First-principles data

Q: What does DFT-LDA give for γ-PdCl2 [P2_1/c]?
A: The computed minimum vertical band gap is 0.753 eV.

Task: estimate the GGA-PBEsol result for HfSi2O6 [C222] (at 10 GPa).
Answer: computed minimum vertical band gap 5.034 eV

Q: What does TASK give for C18H10Cl2O2S2 [P-1]?
A: The computed minimum vertical band gap is 1.646 eV.
In experiments on C18H10Cl2O2S2 (P-1), the optical gap is 2.08 eV (295 K, optical spectroscopy).

Q: What does AK13 give for ordered Sn0.8Ge0.2S0.2Se1.8 [Cm]?
A: The computed minimum vertical band gap is 1.167 eV.

Task: estimate the r2SCAN+D3(BJ) result for AlPTe2Se2 [P1].
Answer: computed minimum vertical band gap 1.321 eV

Task: estimate the DFT-LDA result for In4Al3Sb7 [R3m] (-1.5% (0001) biaxial strain) (remark: doubtful: the gap is so narrow that the bands may be crossed or inverted).
Answer: computed minimum vertical band gap 0.091 eV

Q: What does AK13 give for orthorhombic-I HfO2 [Pbca]?
A: The computed minimum vertical band gap is 5.288 eV.
Experimentally, HfO2 (phase not stated) has a smallest direct gap of 5.9 eV.

Task: estimate the HISS+SOC result for Ge2Sn2Se3Te [Amm2].
Answer: computed minimum vertical band gap 0.824 eV

Q: What does DD-r2SCANH give for Mg2GeO4 [I-42d] (+1.5% (001) biaxial strain)?
A: The computed minimum vertical band gap is 6.954 eV.
As measured, Mg2GeO4 (spinel, Fd-3m) has an optical gap of 5.1 eV (film, spectroscopic ellipsometry).

Q: What does r2SCAN+D4 give for Fr9Bi2Sb [Immm] (-0.75% (010) biaxial strain)?
A: The computed minimum vertical band gap is 0.480 eV.

Q: What does r2SCANh give for ScInGa2O6 [Imm2]?
A: The computed minimum vertical band gap is 4.017 eV.

Task: estimate the HSE06 hybrid DFT result for ZrTiSSe3 [Pm].
Answer: computed minimum vertical band gap 0.776 eV

Q: What does M06-SX give for WO3 [P-42_1m] (-2.4% axial strain along [001] at fixed cross-section)?
A: The computed minimum vertical band gap is 3.176 eV.
Measurements on unstrained WO3 (P21/c) find a smallest direct gap of 3.5 eV (direct optical gap, photoelectrochemical).

Q: What does HSE06 hybrid DFT give for Sc2Al2B3N7 [Imm2]?
A: The computed minimum vertical band gap is 2.577 eV.

Q: What does r2SCAN meta-GGA give for YF3 [P6_3/mmc]?
A: The computed minimum vertical band gap is 8.349 eV.

Q: What does DD-r2SCANH give for KNaBeGeCl6 [R3]?
A: The computed minimum vertical band gap is 7.221 eV.

Task: estimate the HSE06+D3 result for C14H12O8S4 [P-1].
Answer: computed minimum vertical band gap 1.740 eV

Q: What does GW (G0W0 from r2SCAN) give for NiMoF6 [R-3] (ε_[0001] = -1.2%, uniaxial)?
A: The computed minimum vertical band gap is 2.741 eV.

Task: estimate the HSE06+D3(BJ) result for Te2Se [P63mc] (started as P63mc).
Answer: computed minimum vertical band gap 0.868 eV

Q: What does GGA-PBEsol give for MgHg2WN4 [I-42m]?
A: The computed minimum vertical band gap is 1.098 eV.

Q: What does GW (G0W0 from HSE06) give for ordered Mg0.25Hg0.75Se0.5Te0.5 [Cmm2]?
A: The computed minimum vertical band gap is 0.755 eV.

Q: What does HSE06+D3(BJ) give for 4H-SnS2 (at 8 GPa)?
A: The computed minimum vertical band gap is 2.155 eV and the optical transition energy (median) is 6.484 eV.
Measurements on SnS2 (CdI2 type, P-3m1) at ambient pressure find a smallest direct gap of 2.88 eV (single crystal, forbidden direct transitions, optical absorption).

Task: estimate the DD-RSH-CAM result for KHCl2 [P21/m].
Answer: computed minimum vertical band gap 9.168 eV

Q: What does LDA (VWN) give for GeH3Cl [Cmc2_1] (at 4 GPa)?
A: The computed minimum vertical band gap is 4.307 eV.

Q: What does HSE06+D3(BJ) give for C3H5NO2 [P-1]?
A: The computed minimum vertical band gap is 7.248 eV.

Task: estimate the B3LYP result for Mg2ZnHg9S6Te6 [Cm].
Answer: computed minimum vertical band gap 0.610 eV

Task: estimate the HSEsol result for InBr [Cmcm] (-4.5% biaxial strain in (010), no Poisson relaxation).
Answer: computed minimum vertical band gap 1.128 eV
In experiments on unstrained InBr (Cmcm), the smallest direct gap is 2.33 eV (2 K, polarised reflection).

Q: What does DD-RSH-CAM give for BaSrIn4O8 [Pm] (at 12 GPa)?
A: The computed minimum vertical band gap is 5.428 eV.

Task: estimate the r2SCAN+D3(BJ) result for Cd2Al2Se3Te2 [P-3m1].
Answer: computed minimum vertical band gap 1.451 eV

Task: estimate the HSE06 hybrid DFT result for Mg3BN3 [P4/mmm].
Answer: computed minimum vertical band gap 1.565 eV and optical transition energy (median) 9.088 eV

Task: estimate the HSE06 hybrid DFT result for Hg2Zn5S5Se2 [R3m] (+1.6% biaxial strain in the (0001) plane).
Answer: computed minimum vertical band gap 1.714 eV, strain-induced change in total energy 4.011 meV per atom and mean in-plane normal stress in the tension-positive convention 1.882 GPa

Task: estimate the DD-RSH-CAM result for HfO3 [Cmcm].
Answer: computed minimum vertical band gap 7.264 eV